skippenite (Bi2Se2Te), substitutional O impurity at the Se site, sublattice concentration 1/14
functional: r2SCAN+D3(BJ)
remark: doubtful: two programs disagree under rVV10
lattice constant c: 29.82 Å

Ba5Cr5O14 (#164), substitutional As impurity at the O site (2-fold site), sublattice concentration 1/14
functional: PBEsol+DMFT
remark: not the ground state
largest lasting moment of a d shell in the paramagnet: 2.879 μB
largest instantaneous moment of a d shell: 3.034 μB

Ba2ZrSnO6 (#225), substitutional As impurity at the O site, sublattice concentration 1/24
functional: HSE
theoretical widest gap near the Fermi level: 2.476 eV
net spin moment of the cell: 1 μB
largest spin moment on one atom: 0.362 μB
measured: undoped BaZr0.5Sn0.5O3 (alloy, Pm-3m): band gap 4.2 eV (UV-vis diffuse reflectance at room temperature)

Sr3IrN3 (#176)
functional: r²SCAN
density of states within about 0.4 eV of the Fermi level: 0.587 states/eV per atom

Na4MoN2SO (#1)
functional: r²SCAN
volume: 17 Å³ per atom

V7Ge (#200), substitutional Si impurity at the Ge site, sublattice concentration 1/4
functional: r2SCAN+SOC
density of states within about 0.4 eV of the Fermi level: 0.983 states/eV per atom

CsC (P31m), neutral Cs vacancy (site 2 of 2), 36-atom cell
functional: r²SCAN
remark: doubtful: the cell isn't fully relaxed
net spin moment of the cell: 1 μB
largest spin moment on one atom: 0.039 μB

AuSnSb2(100) surface (#65), 5.9 Å thick film
functional: vdW-DF3-opt2
remark: doubtful
density of states within about 0.2 eV of the Fermi level: 0.516 states/eV per atom

hexagonal tantalum diboride, substitutional W impurity at the Ta site, sublattice concentration 1/8
functional: optB86b-vdW
substitution energy: 1.7 eV

Ca2Zn2PS2Cl (#44)
functional: GGA-PBEsol
energy of formation: -1.1 eV per atom

lanthanum platinum bismuthide (LaPtBi) (#186)
functional: r²SCAN
volume: 27 Å³ per atom

lacunar spinel V4GaSe8 (F-43m), Fe substituting for V, 6.25% Fe
functional: PBEsol+DMFT
largest lasting moment of a d shell in the paramagnet: 0.934 μB
largest instantaneous moment of a d shell: 2.026 μB

Ga3AlAs4 (#156)
functional: GGA-PBEsol
volume: 23 Å³ per atom

SrY2F8 (C2)
functional: GGA-PBEsol
shear modulus (Hill average): 38.13 GPa
Young's modulus (Hill average): 100.8 GPa
Poisson's ratio (Hill average): 0.321
longitudinal speed of sound in a polycrystal: 5.414 km/s
transverse speed of sound in a polycrystal: 2.779 km/s

Ga5Al2P4As3 (#160)
functional: r²SCAN
theoretical widest gap near the Fermi level: 1.626 eV
theoretical gap between filled and empty levels: 1.626 eV

MgPd5Zn2(100) surface (#139), 10.2 Å thick film
functional: BEEF-vdW
density of states within about 0.2 eV of the Fermi level: 0.219 states/eV per atom

PdN2O6 (P21/c), sheet, 2 layers
functional: rVV10
ionization potential: 7.1 eV

TaRh2 (Pnma)
functional: r2SCAN+SOC
theoretical band gap: 0.0 eV

HfCoAl(10-10) surface (#189), 17.7 Å thick film
functional: r²SCAN
mean distance to the nearest neighbour: 2.512 Å
distance between the film's outermost nuclei: 16.21 Å
shortest distance between two atoms: 2.395 Å

ErSnGe (#63)
functional: r2SCAN+SOC
net moment: 1.0 μB per atom

Ti3NbAl12 (Im-3m)
functional: N12-SX
theoretical band gap: 0.0 eV

Rb2NaMnO4(010) surface (#11), 14.9 Å thick film
functional: HSE
net moment: 0.2 μB per atom

BaIr2BP (#107), substitutional C impurity at the B site, sublattice concentration 1/5
functional: HSE
substitution energy: 2.0 eV

MgScAu2 (#194), neutral Mg-on-Sc antisite defect, 32 atoms/cell
functional: HSE
density of states within about 0.4 eV of the Fermi level: 0.433 states/eV per atom